optB86b-vdW gives AlNbO4 (P-4m2) (remark: doubtful) a direction-averaged hole mass mh (harmonic mean) of 1.072 m₀.
DFT (r2SCAN) gives PbCaSn₂O₆ (#121) (remark: doubtful) a direction-averaged hole mass mh (harmonic mean) of 1.280 m₀.
DFT (PBE) predicts that a sheet of SnPtS₂Se₂ has a direction-averaged hole mass mh (harmonic mean) of 0.397 m₀.
DFT-LDA predicts that InGaSeTe (P-6m2) (remark: doubtful: the gap is so narrow that the bands may be inverted) has a direction-averaged hole mass mh (harmonic mean) of 0.078 m₀.
PBE+D3(BJ) gives Bi₄S₃Te₃ (#160) (uniaxial [11̄00] strain of -1%) a direction-averaged hole mass mh (harmonic mean) of 0.411 m₀, an E_strain of 0.564 meV per atom and a uniaxial stress (tension positive) of -0.611 GPa.
DFT (PBE) predicts that Sc₅GaN₆ (#12) has a direction-averaged hole mass mh (harmonic mean) of 0.433 m₀.
DFT (PBE) predicts that 8H-SiC has a direction-averaged hole mass mh (harmonic mean) of 0.620 m₀. In experiments on SiC (alpha, wurtzite, P63mc), the hole mass is 1 m_e (300 K).
DFT (PBE) gives RbAsF₆ (#148) (ε = -2.4% along [0001], all other strain components zero) (remark: doubtful) a direction-averaged hole mass mh (harmonic mean) of 6.121 m₀.
DFT-LDA predicts that Pb₂ZrTiO₆ (#160) ((0001)-plane biaxial strain: +1.6%, cell clamped out of plane) has a direction-averaged hole mass mh (harmonic mean) of 0.632 m₀, an E_strain of 7.631 meV per atom and an average in-plane normal stress (+ tensile, − compressive) of 5.679 GPa.
PBE+D3(BJ) gives AlB₃N₄ (#44) (remark: doubtful) a direction-averaged hole mass mh (harmonic mean) of 1.105 m₀.
revPBE gives ZrGeO4 (I41/a) (remark: doubtful) a direction-averaged hole mass mh (harmonic mean) of 1.592 m₀.
GLLB-SC gives CaZn2P2 (P-3m1) a direction-averaged hole mass mh (harmonic mean) of 0.256 m₀.
DFT (PBE) gives cotunnite-type SrH₂ (#62) ((001)-plane biaxial strain: -3.6%, cell clamped out of plane) a direction-averaged hole mass mh (harmonic mean) of 2.341 m₀, an E_strain of 12.02 meV per atom and an average in-plane normal stress (+ tensile, − compressive) of -3.665 GPa.
DFT (r2SCAN) gives LiBiO₃ (#167) (remark: doubtful) a direction-averaged hole mass mh (harmonic mean) of 2.688 m₀.
DFT (PBE) predicts that a sheet of GeBi₂Te₄ has a direction-averaged hole mass mh (harmonic mean) of 0.541 m₀.
PBE+D3(BJ) predicts that WSSe (#187) (under biaxial strain of +2% in the (0001) plane) has a direction-averaged hole mass mh (harmonic mean) of 0.634 m₀, an E_strain of 11.56 meV per atom and an average in-plane normal stress (+ tensile, − compressive) of 4.995 GPa.
GLLB-SC predicts that SnGeSi₁₄ (#111) has a direction-averaged hole mass mh (harmonic mean) of 0.240 m₀.
PW91 gives beta-Ge3N4 (P63/m) (+2% biaxial strain in the (0001) plane) (remark: doubtful) a direction-averaged hole mass mh (harmonic mean) of 3.074 m₀.
revPBE gives GaFe₃O₆ (#146) (remark: doubtful) a direction-averaged hole mass mh (harmonic mean) of 1.689 m₀.
DFT (PBEsol) gives MgCr₂O₄ (#141) (under biaxial strain of +1% in the (001) plane) a direction-averaged hole mass mh (harmonic mean) of 2.143 m₀, a largest single-site spin moment (m_max) of 2.700 μ_B, an E_strain of 1.075 meV per atom and an average in-plane normal stress (+ tensile, − compressive) of 1.872 GPa. Experiment gives unstrained MgCr2O4 (I41/amd) an ordered moment of 1.94 μB (for Cr, neutron diffraction).
DFT-LDA gives In₃GaP₄ (#8) (under biaxial strain of +0.75% in the (001) plane) (remark: doubtful: the gap is so narrow that the bands may be inverted) a direction-averaged hole mass mh (harmonic mean) of 0.069 m₀.
DFT (PBE) gives InGaAl₂O₆ (#146) (uniaxial [112̄0] strain of +1.5%) (remark: doubtful) a direction-averaged hole mass mh (harmonic mean) of 1.696 m₀.
DFT (PBEsol) gives ScInN₂ (#25) (under biaxial strain of -0.75% in the (001) plane) (remark: doubtful) a direction-averaged hole mass mh (harmonic mean) of 0.740 m₀.
DFT (PBE) gives BiS₂ (#12) (ε = +1.6% along [100], all other strain components zero) (remark: doubtful) a direction-averaged hole mass mh (harmonic mean) of 0.399 m₀.